According to DFT-PBEsol, tetragonal Fe3GaAl2 [P4/mmm, #123] has a volume of 11.5 Å³ per atom.
According to rev-vdW-DF2, rhombohedral Sb4Te3 [R-3m, #166] (uniaxial [0001] strain of -1.2%) has a volume of 32.0 Å³ per atom. Experimentally, unstrained Sb4Te3 (R-3m) has a volume of 31.50 Å³/atom (293 K, diffraction).
At the DFT-PBEsol level, trigonal Ti3Fe3CN5 [P3m1, #156] (in the unit cell of Ti3Al3CN5) shows a computed band gap of 0.00 eV.
At the DFT-r2SCAN level, tetragonal In5P2As3 [I-4m2, #119] shows a lattice constant a of 4.265 Å, a lattice constant c of 30.09 Å, a density of 5.224 g/cm³ and a mean distance to the nearest neighbour of 2.604 Å.
According to DFT (LDA), monoclinic Ca2CdO3 [C2/m, #12] (remark: doubtful: it includes the strain energy of another functional's geometry) has a formation energy of -2.63 eV per atom.
According to DFT-r2SCAN, rhombohedral Mo3Co3Cu [R3m, #160] (pressurized to 8 GPa) has a density of states within about 0.2 eV of the Fermi level of 0.752 states/eV per atom, a spin polarisation near the Fermi level of -20.24 % and a largest spin moment on one atom of 1.673 μB.
At the DFT-PBEsol level, orthorhombic Tl2Mn3Se4 [Fmmm, #69] (remark: not the ground state) shows a net magnetic moment of 1.01 μB per atom.
At the DFT-PBEsol level, tetragonal CaSnSb2 [I-42d, #122] shows a lowest optical phonon at the zone centre (negative if imaginary) of 30.55 cm⁻¹.
According to DFT-r2SCAN, CuSiF6 [P-1] has a net magnetic moment of 0.12 μB per atom.
According to DFT-PBEsol, tetragonal PtPd5As [P4/mmm, #123] ((001)-plane biaxial strain: +0.75%) has a volume of 15.4 Å³ per atom.
According to DFT-r2SCAN, rhombohedral Nb4W2CoAg [R-3m, #166] has a net magnetic moment of 0.17 μB per atom.
At the DFT-PBEsol level, tetragonal Cs2K2Mg4Sb3As [I4mm, #107] shows an elastic Debye temperature of 187.9 K.
According to PET-OMAD-S (machine-learned potential), tetragonal Ca5Ag4Al [P4/mmm, #123] has a lowest optical phonon at the zone centre (negative if imaginary) of 43.27 cm⁻¹.
At the DFT-r2SCAN level, LaInS2 [R-3m] shows an elastic constant C13 of 28.35 GPa, an elastic constant C33 of 61.32 GPa, an elastic constant C44 of 18.43 GPa, a Poisson's ratio (Hill average) of 0.294, a longitudinal speed of sound in a polycrystal of 3.875 km/s and a transverse speed of sound in a polycrystal of 2.092 km/s.
At the DFT-PBEsol level, TaNb3N4 [P21/m] shows a formation energy of -1.20 eV per atom.
At the DFT-r2SCAN level, L12 NbCo3 (uniaxial [001] strain of +0.8%) shows a volume of 11.7 Å³ per atom.
According to mBJ, beta-NaFeO2-type ZnGeN2 (+2.25% strain along [100], no Poisson relaxation) has a mean electron effective mass of 0.24 electron masses.
At the DFT-HSE06 level, orthorhombic Mg5HgSTe5 [Pmm2, #25] (remark: doubtful: two programs disagree under PBEsol) shows a volume of 31.8 Å³ per atom.
At the rSCAN level, Y2PtPd3 [R-3m] shows a density of states within about 0.2 eV of the Fermi level of 0.480 states/eV per atom.
At the rev-vdW-DF2 level, monoclinic NaNCO [Pm, #6] shows a density of 1.863 g/cm³, a mean distance to the nearest neighbour of 1.495 Å, a lattice constant a of 3.470 Å, a lattice constant b of 6.295 Å, a lattice constant c of 5.483 Å and a β of the conventional cell of 104.6 °.
According to DFT-PBEsol, cubic WCo2Al [Fm-3m, #225] has a formation energy of -0.19 eV per atom.
According to revM11, monoclinic NaGaAs [C2/m, #12] has a computed smallest direct gap of 4.631 eV.
According to DFT-r2SCAN, monoclinic Co2Ni2CuAl5 [P2/m, #10] has a formation energy of -0.54 eV per atom.
According to DFT-PBEsol, monoclinic ZrW2TaC4 [C2/m, #12] has a volume of 10.9 Å³ per atom.